First-principles data

Compound	Symmetry	Case	Theory	Remark	Result	experimental value
NdBi$_{2}$O$_{4}$Cl	P4/mmm	-	HSE	4f levels left out	computed smallest direct gap 2.71 eV; computed fundamental gap including spin–orbit effects 2.11 eV	-
Ba$_{2}$V$_{2}$O$_{7}$	P-1	Bi atom occupying a vanadium lattice site	r²SCAN, against HSE06's band edges	-	donor transition level below the conduction band minimum 3.10 eV; energy of the defect's acceptor level (E$_{VBM}$ = 0) 3.05 eV; energy separation between the deepest defect level and the nearest band edge 2.10 eV; defect-related photoluminescence (PL) peak energy 1.88 eV; classical barrier for nonradiative carrier capture 0.75 eV	-
TlGaTe$_{2}$	I4/mcm	-	r²SCAN+rVV10	-	enthalpy of formation -0.44 eV per atom	-
SrVTeO6	P-31c	-	r²SCAN	-	B$_{0}$ 104 GPa	-
tetragonal Ruddlesden-Popper Sr$_{3}$Hf$_{2}$O$_{7}$	I4/mmm	-	HSE	-	minimum direct CB1–CB2 splitting near the CBM (HSE06, up to 5 eV) 0.22 eV	-
SrTiO$_{3}$	P6$_{3}$/mmc	-	r²SCAN	-	enthalpy of formation -3.42 eV per atom	SrTiO3 (Pm-3m): formation enthalpy -1671 kJ/mol, or -3.463 eV/atom (298 K, Kubaschewski's thermochemical tables)
LiBaP	P63/mmc	(0001) surface	r²SCAN+rVV10	-	γ$_{surf}$ 0.82 J m-2	-
ScAlN$_{2}$	Pna2$_{1}$	-	HSE	-	computed band gap E$_{g}$ 4.32 eV	-